Computed values

Zn₅MgO₆ (No. 164), -3% strain along [112̄0], no Poisson relaxation by WC -> computed band gap 1.58 eV
CdAs₂O₆ (No. 162) by PBEsol -> computed band gap 2.13 eV
CrMnSi2 (P21), +3% uniaxial strain along [010] by PBE -> computed band gap 0.00 eV
PbGeO₂ (No. 8) by HSE06@PBE -> computed band gap 2.29 eV
Hg₆S₅Se (No. 115) by HSE06+D3(BJ) -> computed band gap 0.30 eV
La2AlRuO6 (P4/mmm), at 1.5 GPa by LDA -> computed band gap 0.00 eV
VTi₂WS₈ (No. 35), (001) in-plane biaxial strain of +2.4% by TPSS -> computed band gap 0.00 eV
ZrZn₄Sb₂As₂ (No. 123) by rev-vdW-DF2 -> computed band gap 0.00 eV
MoAsI (Pnma), at 6 GPa by PBE+D3(BJ) -> computed band gap 0.00 eV
GeHf₅N₈ (No. 6) by HSE06@PBE -> computed band gap 2.42 eV
SnLi₂N₂ (No. 164), uniaxial strain ε = +1.5% along [0001] by HSE06@PBE -> computed band gap 3.03 eV
Ti₂LaKO₆ (No. 38), uniaxial strain ε = +3% along [100] by PBEsol -> computed band gap 1.87 eV
2H-SnS2 (P-3m1), +0.8% biaxial strain in the (0001) plane by B3LYP -> computed band gap 2.35 eV [experimental value: unstrained SnS2 (P-3m1): band gap = 2.29 eV (300 K, piezoreflectance)]
InB₅N₄As₂ (No. 8) by PBE -> computed band gap 0.00 eV
HgCu₂SiS₄ (No. 82), in the Cu₂HgSiSe₄ lattice by HSE06 (remark: doubtful: the step to a band edge, which was taken from another method's bands, may not hold here) -> computed band gap 1.33 eV
ordered MoS₁.₅Se₀.₅ (No. 156), uniaxial strain ε = +2.4% along [112̄0] by PBE0@PBE -> computed band gap 1.80 eV [experimental value: MoS1.5Se0.5 (alloy, P63/mmc): optical gap = 1.79 eV (1 layer, photoluminescence)]